Computed values

In the lab, NiTe (P63/mmc) shows a volume of 18.15 Å³/atom (diffraction). At the r2SCAN+D3(BJ) level, NiTe (R3m, rhombohedral) shows a volume of 20.7 Å³/atom.

At the EAM (force field) level, Fe6PdPt (P4/mmm) shows a volume of 12.3 Å³/atom.

At the SevenNet-l3i5+D3(BJ) (machine-learned potential) level, Mg2SeI2 (P-3m1, trigonal) shows a volume of 27.9 Å³/atom.

According to DFT-PBEsol, Hf3Ni2Si3Ge (Cm) has a volume of 14.9 Å³/atom.

According to DFT-HSE06, Ag2SiS3 (Cmc2_1, orthorhombic) has a volume of 21.7 Å³/atom.

At the MACE-MPA-0 (machine-learned potential) level, YAl (Pm-3m, cubic) shows a volume of 23.9 Å³/atom.

According to MACE-MPA-0 (machine-learned potential), FeRh4Ni (Pm) has a volume of 13.5 Å³/atom.

According to DFT-r2SCAN, HfZr4N (P-1, triclinic) has a volume of 19.9 Å³/atom.

According to DFT-PBEsol, Y5Sc3C2N2S4 (Cm, monoclinic) has a volume of 16.5 Å³/atom.

According to DFT-PBEsol, LiMn2Rh3 (P4/mmm) has a volume of 12.7 Å³/atom.

In the lab, Rb2CuCl2Br2 (Cmce) shows a volume of 30.52 Å³/atom (diffraction). At the DFT-PBEsol level, Rb2CuCl2Br2 (Cmce) shows a volume of 29.4 Å³/atom.

According to DFT-PBEsol, ordered MgHf0.5Zr0.5RhGa (P-4m2, tetragonal) has a volume of 16.6 Å³/atom.

According to MACE-MPA-0 (machine-learned potential), CeCoIrB2C (F222) has a volume of 11.8 Å³/atom.

At the DFT-r2SCAN level, K2AuBr5 (C2/m) shows a volume of 34.1 Å³/atom.

According to r2SCAN+rVV10, PbClI (P4/nmm, tetragonal) has a volume of 30.3 Å³/atom.

According to MACE-MPA-0 (machine-learned potential), Rb2CuAuO4 (Amm2) has a volume of 21.8 Å³/atom.

At the DFT-r2SCAN level, Sr3Al2Sn4 (C2/m) shows a volume of 29.7 Å³/atom.

At the r2SCAN+rVV10 level, LaNiCu2 (P-1, triclinic) shows a volume of 16.8 Å³/atom.

According to MACE-MPA-0 (machine-learned potential), TiTa2Ru5Al2 (P4/mmm) has a volume of 14.7 Å³/atom.

At the DFT-r2SCAN level, Rb2OsCl4Br2 (I4/mmm, tetragonal) shows a volume of 29.1 Å³/atom.

According to DFT-HSE06, Na2HgSnSe4 (I-42m, tetragonal) has a volume of 25.9 Å³/atom.

According to PET-OMat-S (machine-learned potential), Pt2Ni3Sn4 (P3m1, trigonal) has a volume of 17.9 Å³/atom.

According to HISS, BeZn2CdSeTe3 (Cm) has a volume of 26.8 Å³/atom.

According to PET-OMat-S (machine-learned potential), HfNi3Zn2 (P-3m1, trigonal) has a volume of 13.3 Å³/atom.

According to DFT-r2SCAN, ordered Ba0.5Sr0.25Ca0.25Se0.75S0.25 (Pm, monoclinic) has a volume of 31.6 Å³/atom.

At the DFT-PBEsol level, Ti2RuRh (Fm-3m, cubic) shows a volume of 14.3 Å³/atom.

At the DFT-r2SCAN level, In2Al2N3P (Cmm2, orthorhombic) shows a volume of 15.0 Å³/atom.

At the PET-MAD-S 1.6 (machine-learned potential) level, NaGeSbTe3 (Cm, monoclinic) shows a volume of 30.1 Å³/atom.

In the lab, LaScO3 (Pnma) shows a volume of 13.31 Å³/atom (diffraction). At the DFT-PBEsol level, LaScO3 (R3c, rhombohedral) shows a volume of 13.2 Å³/atom.

At the r2SCAN+D3(BJ) level, Bi2OS2 (C2/m) shows a volume of 23.3 Å³/atom.

According to r2SCAN+D3(BJ), Hf2TiSnS4Se4 (C2/m, monoclinic) has a volume of 23.4 Å³/atom.

At the DFT-PBEsol level, La2Os4Ga3CuC2 (I4mm, tetragonal) shows a volume of 15.6 Å³/atom.